formula	symmetry	experiment	method	result
Na₂AgSb	Cmcm	-	r2SCAN	bulk modulus B 27 GPa
Bi2O2S	Pnnm	-	r2SCAN	ρ_calc 8.87 g cm⁻³; formation energy with respect to competing phases -29 meV/atom; atomization energy per atom 3.68 eV atom⁻¹
Pd₂TeO₆	P312	-	r2SCAN	formation enthalpy -0.69 eV atom⁻¹
LiFePO4	Cmcm	LiFePO4 (triphylite, Pnma): formation enthalpy -1616 kJ/mol (298 K)	r2SCAN+U+rVV10	formation enthalpy -2.34 eV atom⁻¹
NaHF2	R-3m	volume 11.98 Å³/atom (diffraction)	PBE	volume per atom 12.5 Å³/atom
lithium cobalt phosphate	Cc	LiCoPO4 (Pnma): optical gap 4.6 eV (powder, main absorption edge in diffuse reflectance)	r2SCAN+U	calculated lowest direct bandgap 4.12 eV
europium(II) phosphate	P3̄m1	-	r2SCAN	magnetization M 1.62 μB per atom
CoPa₂O₆	Pbcn	-	r2SCAN+U	bulk modulus B 194 GPa
CaZrSe2	P63/mmc	-	HSE06	calculated lowest direct bandgap 0.97 eV; ρ_calc 5.35 g cm⁻³; formation energy with respect to competing phases 187 meV/atom
Sc₂O(OH)₂Br₂·H₂O	P1̄	-	r2SCAN+rVV10	formation enthalpy -2.07 eV atom⁻¹
ScHS	P6₃/mmc	-	DD-r2SCANH	calculated energy gap 1.84 eV
CaIn2As2	P63/mmc	-	r2SCAN+rVV10	volume per atom 26.4 Å³/atom